Simulation summary

PBE gives ordered Ni3Ge0.5Si0.5 (P4/mmm) ((001) plane strained biaxially by -2%) an energy difference ΔE with respect to the unstrained lattice of 8.899 meV per atom and an avg. in-plane stress (+ = tension) of -6.520 GPa.
SevenNet-0 (machine-learned potential) gives ordered MgHf0.5Zr0.5O3 (Fm-3m) (remark: without LO-TO splitting) a top zone-centre optical mode of 921 cm-1.
r2SCAN+D3(BJ) gives B4 N3 P1 (R-3m) ([1-100], [11-20] shear strain component = +4.5%) an average electron effective mass of 0.71 m₀.
PBE gives Cu2 Ni1 Ru1 (Cm) ((100) plane strained biaxially by -1%) a unit cell dimension a of 9.476 angstrom, a unit cell dimension b of 2.510 angstrom, a c of 4.537 angstrom, a density of 9.816 g cm⁻³, a mean nearest-neighbour distance of 2.510 angstrom and a min. Ni–1NN distance of 2.510 angstrom.
r²SCAN predicts that a sheet of GeBi2Te4 (+3% biaxial strain in its plane) (remark: doubtful) has an electron affinity χ of 5.38 eV.
PBE gives B4 Hf1 Mo1 (Pmmm) a D(E) averaged from about 0.2 eV below to about 0.2 eV above EF of 0.357 states/eV per atom.
MACE-MPA-0 (machine-learned potential) predicts that TiN (Fm-3m) (on the lattice of ZrN) has a bulk modulus of 93 GPa. As measured, unstrained TiN (rock-salt, Fm-3m) has a bulk modulus of 318 GPa.
HSE06@PBE gives Cl5 Li2 P1 (I4/m) a calculated energy gap of 0.97 eV.
CHGNet 0.3.0 (machine-learned potential) predicts that Ag1 Li1 O6 Ta2 (Cmmm) has a mean atomic volume of 12.2 Å^3/atom.
PBE gives AuCu3-type MgPd3 a Fermi velocity averaged over the Fermi surface of 3.091 10⁵ m/s, an orientationally averaged unscreened plasma frequency of 5.794 eV and an orientationally averaged ρλ figure of merit of 8.269 10⁻¹⁶ Ω m².
PBEsol predicts that Hg1 Pt2 Te3 (P-3m1) ((0001) plane strained biaxially by -3%) has a D(E) averaged from about 0.4 eV below to about 0.4 eV above EF of 0.247 states/eV per atom, an energy difference ΔE with respect to the unstrained lattice of 14.97 meV per atom and an avg. in-plane stress (+ = tension) of -3.404 GPa.
GW (G₀W₀@PBE) predicts that CdI2-type MgBr2 ((0001) plane strained biaxially by -1%) has a calculated energy gap of 6.58 eV. In experiments on unstrained MgBr2 (P-3m1), the band gap is 8.2 eV.
HSE03 gives CaMnAsBi (I4/mmm) (+3% biaxial strain in the (001) plane) a maximum local spin moment of 4.168 Bohr magnetons.
PBEsol gives C3 N1 Ti4 (Pm-3m) a Poisson's ratio νH in the Hill approximation of 0.200, an aggregate compressional wave velocity VP of 10.35 km s⁻¹, a polycrystalline transverse sound velocity of 6.338 km s⁻¹ and a Debye characteristic temperature from elastic data of 975.6 K.
PBEsol predicts that Nb4AsP3 (C2) (+0.75% biaxial strain in the (010) plane) has a longest P–X distance (X = first-shell neighbor) of 2.565 angstrom and a perpendicular strain ε⊥ along the (010) normal of -0.682 %.
SevenNet-0 (machine-learned potential) gives Ni2Al (P-3m1) a mean atomic volume of 11.6 Å^3/atom.
optB88-vdW predicts that Mo1 S2 Se2 Ti1 (P3m1) (remark: doubtful) has a D(E) averaged from about 0.2 eV below to about 0.2 eV above EF of 0.198 states/eV per atom.
rSCAN predicts that a sheet of SnGeSeTe (+1.6% uniaxial strain in its plane, at right angles to a shortest lattice vector) (remark: doubtful) has an electron affinity χ of 3.25 eV.
MACE-MPA-0 (machine-learned potential) gives SnSi7C8 (R3m) a formation energy from the elements of -0.09 eV per atom.
PBE predicts that Al9 Co1 Y1 (P63/mmc) has a maximum local spin moment of 0.000 Bohr magnetons.
PBEsol gives face-centered cubic Ir a bulk modulus of 392 GPa. When it is measured, the bulk modulus is 383 GPa (fcc, powder, 300 K, diamond-anvil cell x-ray diffraction).
rSCAN predicts that InAl2N3 (P3m1) (on the lattice of GaAl2N3) has a calculated minimum direct band gap of 1.972 eV.
PBEsol gives ordered Cd0.5Zn0.5Te (R3m) ([1-100], [11-20] shear strain component = +2.25%) a hole effective mass (harmonic mean over directions) of 0.158 m₀, an energy difference ΔE with respect to the unstrained lattice of 0.974 meV per atom and a tangential stress of 0.448 GPa.
PBE0@PBE predicts that Al1 Ga2 N3 (P3m1) ([1-100], [0001] shear strain component = +2.25%) has a calculated energy gap of 4.04 eV. Experiment gives Al1 Ga2 N3 (alloy, P63mc) a band gap of 4.09 eV (film, photoluminescence peak).
MACE-MPA-0 (machine-learned potential) gives ordered Zn0.5Cd0.5Ga2O4 (F-43m) a bulk modulus of 158 GPa.
LDA predicts that Bi1 In1 O2 Se1 (I4mm) has a mean atomic volume of 16.9 Å^3/atom.
PET-OMat-S (machine-learned potential) gives As1 Cu3 P1 (Pmm2) (remark: without LO-TO splitting) a top zone-centre optical mode of 343 cm-1.
PET-OMat-S (machine-learned potential) gives NaAlO2 (R3m) (at 4.5 GPa) a mean atomic volume of 10.3 Å^3/atom.
AM05 gives Ge1 Sc2 Se2 Te2 (I-4m2) (remark: doubtful: so small a gap may close between the k-points) a calculated energy gap of 0.04 eV.
PBEsol gives rock-salt SrTe ((001) plane strained biaxially by -1.5%) a calculated minimum direct band gap of 2.221 eV. Experiment gives unstrained SrTe (Fm-3m) a smallest direct gap of 3.6 eV (optical spectroscopy).
PET-OMat-S+D3(BJ) (machine-learned potential) predicts that ordered In0.5Ga0.5Te (P-6m2) has a mean atomic volume of 32.3 Å^3/atom.
r²SCAN predicts that Bi1 Ga2 La1 O6 (I-42m) has an average electron effective mass of 0.37 m₀.